DFT results

At the r2SCAN level, Hf5Al2C3 (R-3m) shows a K0 of 156 GPa.

At the r2SCAN level, C4 Nb2 Sc3 (R-3m) shows a volume per atom of 13 Å^3/atom.

At the r2SCAN level, the (001) surface plane of K4 Nb6 O13 (I4/mmm) shows a work function of 2.5 eV.

At the r2SCAN level, Ag3 Ca1 Hf1 O12 Ta3 (R3c) shows a ρ of 8.60 g/cm^3, a signed distance to the hull of all other phases (positive above) of 35 meV per atom and an atomisation energy per atom of 6.35 eV atom⁻¹.

At the r2SCAN+rVV10 level, O6 V2 Zn1 (Ccce) shows a volume per atom of 12 Å^3/atom. As measured, O6 V2 Zn1 (C2) has a volume of 11.07 Å³/atom (diffraction).

According to HSE06, Al1 As1 Be3 Te3 (P3m1) has a calculated minimum vertical gap between the valence and conduction bands of 2.78 eV.

According to an optimally tuned hybrid (PBE-based, with a spin-orbit correction), F2 In2 O4 Si1 (Pnma) has a calculated lowest direct band gap minus fundamental band gap from the optimally tuned hybrid of 0.29 eV.

At the r2SCAN level, La2 Mo1 N6 W1 (C2) shows a heat of formation of -1.1 eV atom⁻¹.

According to r2SCAN, IrPt7Si2 (Pmm2) has a ρ of 17.45 g/cm^3, a signed distance to the hull of all other phases (positive above) of 89 meV per atom, an atomisation energy per atom of 6.00 eV atom⁻¹ and a density of states at the Fermi level of 0.56 per eV per atom.

According to r2SCAN, As3 B1 N1 (P1) has a volume per atom of 23 Å^3/atom.

At the r2SCAN level, the (111) surface plane of Co5 Mn1 Pt4 (C2) shows a surface energy of 1.9 J/m2.

According to r2SCAN, ScHfC2 (R-3m) has a magnetization M of 0.0 μB/atom.

At the r2SCAN level, Au2 Ge2 Li3 (R-3m) shows a ρ of 8.19 g/cm^3, a signed distance to the hull of all other phases (positive above) of 0 meV per atom, an atomisation energy per atom of 3.21 eV atom⁻¹ and a density of states at the Fermi level of 0.15 per eV per atom.

At the r2SCAN level, Cu1 Ni1 Sb2 (Pmma) shows a heat of formation of -0.1 eV atom⁻¹.

According to r2SCAN, interstitial He in RbZrTi4NbSi10As2 (Pmmn) has a binding energy Eb of one inserted He atom of -0.41 eV, a volume change on inserting one He atom of 7.1 Å^3 and a change in total magnetization of the cell upon insertion of one He atom of 0.00 μ_B.

According to r2SCAN, O2 Ti1 (Pbca) has a calculated bandgap energy of 2.6 eV. In experiments on O2 Ti1 (anatase, I41/amd), the band gap is 3.2 eV.

At the r2SCAN level, Mn2Co3Ge (Cmmm) shows a shear modulus of 106 GPa and an elastic modulus of 266 GPa.

According to r2SCAN+rVV10, Ge2 Hf4 Sb1 Si4 Te1 (Amm2) has a magnetization M of 0.0 μB/atom.

According to r2SCAN+U, Ca1 Fe1 Ni14 O16 (Cmmm) has a heat of formation of -1.4 eV atom⁻¹.

According to r2SCAN, the (2-1-13) surface plane of N18 Na8 Ta9 (P-31m) has a surface energy of 0.8 J/m2.

According to HSE06, Cs1 Ge2 Na1 O5 (P21/c) has a magnetization M of 0.0 μB/atom.

At the B3LYP level, B15 N1 O48 Rh16 (R3) shows a calculated bandgap energy of 2.7 eV.

At the HSE06 level, Ba3PO4N (P21/c) shows a calculated bandgap energy of 4.6 eV.

At the r2SCAN+rVV10 level, Cu1 Hg1 I1 Te1 (Pna21) shows a calculated bandgap energy of 1.1 eV.